First-principles data

| formula | symmetry | case | method | remark | result | measured |
|---|---|---|---|---|---|---|
| Hg<sub>4</sub>CdSeTe<sub>4</sub>(11-20) | R3m | film 9.1 angstroms in thickness | PBEsol | - | calculated E<sub>gap</sub> 0.71 eV | - |
| Cd<sub>2</sub>Zn<sub>2</sub>Te<sub>3</sub>Se | R3m | - | MACE-MPA-0+D3(BJ) (machine-learned potential) | - | single-crystal elastic constant C44 12.00 GPa; largest normal-mode wavenumber at the simulation cell's Brillouin-zone center 189.9 cm-1; Poisson's ratio (Hill) 0.353; longitudinal sound speed in the polycrystalline material 3.397 km s⁻¹; polycrystalline transverse sound velocity 1.617 km s⁻¹; θ<sub>D</sub>^el 173.8 K | - |
| La2GaAl2As | Imm2 | - | PBE | doubtful: it includes the strain energy of another functional's geometry | formation energy -0.74 eV atom⁻¹ | - |
| AgCl | P63mc | (10-10) surface, 7.3 Å film | RPBE+D3 | - | calculated E<sub>g</sub> (direct) 1.580 eV | bulk AgCl (Fm-3m): smallest direct gap 5.1 eV (roughly, at an unstated temperature, from the absorption edge) |
| SnSi2Ge3 | Cm | - | LDA | - | calculated largest gap near E<sub>F</sub> 0.227 eV; calculated electronic gap between occupied and empty levels 0.227 eV | - |
| MnP-type PtSi(001) | - | film 5.9 angstroms in thickness | PBEsol | - | E<sub>vac</sub> − E<sub>F</sub> 4.76 eV | PtSi (Pnma): work function 4.97 eV |
| Zn<sub>2</sub>SiO<sub>4</sub> | Pbam | - | PBEsol | - | conduction-band effective mass 0.28 mₑ | - |
| Hf<sub>2</sub>N<sub>2</sub>Se(10-11) | P-3m1 | film 8.4 angstroms in thickness | r²SCAN | - | E<sub>vac</sub> − E<sub>F</sub> 3.25 eV | - |
| ordered Zr<sub>0.5</sub>Ti<sub>0.5</sub>O<sub>2</sub>(100) | Pmn2<sub>1</sub> | film 3.9 angstroms in thickness | PBEsol | - | mean NN distance 1.834 Å; slab thickness d between the centres of the outermost atoms 2.453 Å; shortest interatomic distance 1.806 Å | - |
| cobalt iridium carbide CoIr<sub>3</sub>C | P4/mmm | - | LDA | - | volume 12.0 Å³ per atom | - |
| hexagonal HfB<sub>2</sub> | - | oxygen dopant on a boron site (O<sub>B</sub>), on 1 of 16 sublattice sites | rSCAN | - | electronic density of states near the Fermi level (within about 0.4 eV) 0.159 states/eV per atom | - |
| NbW<sub>3</sub>S<sub>7</sub>Se | Pm | neutral missing sulfur atom (v<sub>S</sub>) (site 7 of 7), 24-atom supercell, elemental reference states | PET-OMAD-S (machine-learned potential) | doubtful: it includes the strain energy of another functional's geometry | formation enthalpy 3.11 eV | - |
| InGaSSe | R3m | - | PBE+D3 | - | conduction-band effective mass 0.13 mₑ | - |
| cesium aluminum bromide CsAlBr<sub>4</sub> | Pnma | - | HSE06 | - | calculated largest gap near E<sub>F</sub> 5.455 eV; calculated electronic gap between occupied and empty levels 5.455 eV | - |
| cesium rubidium tin fluoride CsRbSnF<sub>6</sub> | P3m1 | - | PBEsol | - | single-crystal elastic constant C33 31.58 GPa; single-crystal elastic constant C44 9.91 GPa; Poisson's ratio (Hill) 0.301; longitudinal sound speed in the polycrystalline material 2.856 km s⁻¹; polycrystalline transverse sound velocity 1.524 km s⁻¹; θ<sub>D</sub>^el 193.0 K | - |
| ordered TaAs<sub>0.5</sub>P<sub>0.5</sub>(010) | Imm2 | film 3.4 angstroms in thickness | PBEsol | - | VBM depth below vacuum 4.90 eV | - |
| ordered SnS<sub>1.75</sub>Se<sub>0.25</sub> | R3m | neutral missing sulfur atom (v<sub>S</sub>) (site 3 of 3), supercell of 24 atoms | HSE06 | - | calculated largest gap near E<sub>F</sub> 0.760 eV; calculated electronic gap between occupied and empty levels 0.760 eV | - |
| PdNiGeSi | P2<sub>1</sub>/m | - | PBE | - | electronic density of states near the Fermi level (within about 0.4 eV) 0.340 states/eV per atom | - |
| rock-salt InN | - | - | PBE+D3(BJ) | - | electronic density of states near the Fermi level (within about 0.4 eV) 0.037 states/eV per atom | - |
| yttrium scandium aluminum nitride Y<sub>3</sub>Sc<sub>2</sub>Al<sub>2</sub>N<sub>7</sub> | R3m | oxygen dopant on a nitrogen site (O<sub>N</sub>) (site 2 of 7), on 1 of 21 sublattice sites | HSE06 | - | calculated largest gap near E<sub>F</sub> 1.065 eV; calculated electronic gap between occupied and empty levels 0.000 eV | - |
| C49 TiSi<sub>2</sub>(001) | - | film 8.9 angstroms in thickness | LDA | - | E<sub>vac</sub> − E<sub>F</sub> 4.68 eV | TiSi2 (Fddd): work function 3.95 eV |
| BiInO3 | R32 | neutral Bi-on-In antisite, 30-atom cell | HSE03 | - | calculated largest gap near E<sub>F</sub> 2.808 eV; calculated electronic gap between occupied and empty levels 2.808 eV | - |
| MgMnSeTe | Pm | Bi substituting for Mn, 1 in 8 | PBEsol | doubtful: the moment doesn't fit the electron count, so bands are partly filled on this k-mesh | calculated electronic gap between occupied and empty levels 0.000 eV | - |
| CdGeI4 | Pm | sheet, 1 layer | PBE+D3(BJ) | - | calculated E<sub>gap</sub> 1.97 eV | - |
| cobalt nickel silicide CoNiSi<sub>4</sub> | C2/m | - | PET-OMAD-S (machine-learned potential) | - | volume 12.7 Å³ per atom | - |
| calcium cobalt nickel arsenide CaCoNiAs<sub>2</sub> | I-4m2 | (100) slab, film 4.0 angstroms in thickness | PBEsol | - | surface energy 1.03 J/m^2 | - |
| rhombohedral LaFeO<sub>3</sub> | - | - | PBE | - | calculated E<sub>gap</sub> 0.00 eV | - |
| CdHgSTe | R3m | - | PBE | - | calculated electronic gap between occupied and empty levels 0.000 eV | - |
| C40 TaSi<sub>2</sub>(0001) | - | film 10.9 angstroms in thickness | LDA | doubtful: it includes the strain energy of another functional's geometry | surface energy 2.82 J/m^2 | - |
| Bi<sub>3</sub>SbTe<sub>6</sub> | Cm | 2D sheet, 2-layer-thick film | PBE+D3(BJ) | doubtful | VBM depth below vacuum 4.87 eV | - |
| manganese telluride MnTe | Fm-3m | - | PBEsol | not the ground state | volume 21.7 Å³ per atom | MnTe (P63/mmc): volume 26.62 Å³/atom (diffraction) |
| GaSbTe3 | R3m | sheet, 1 layer | PET-OMat-S (machine-learned potential) | doubtful: it includes the strain energy of another functional's geometry | formation energy -0.13 eV atom⁻¹ | - |